Simulation summary

With G0W0 with the Bethe-Salpeter equation (from r2SCAN), we obtain for KGeBrCl2 in Pnma a theoretical G0W0+BSE optical gap of 4.20 eV, a lowest zero-momentum exciton energy EX (G0W0/BSE) of 4.27 eV and a theoretical electron–hole binding energy counted in the optical gap E_opt of 1.01 eV. Calculations on rock-salt RbH with G0W0 with the Bethe-Salpeter equation (from r2SCAN) yield a theoretical G0W0+BSE optical gap of 4.72 eV, a lowest zero-momentum exciton energy EX (G0W0/BSE) of 4.72 eV and a theoretical electron–hole binding energy counted in the optical gap E_opt of 0.82 eV. When it is measured, the optical gap is 4.91 eV (at an unstated temperature, by optical transmission).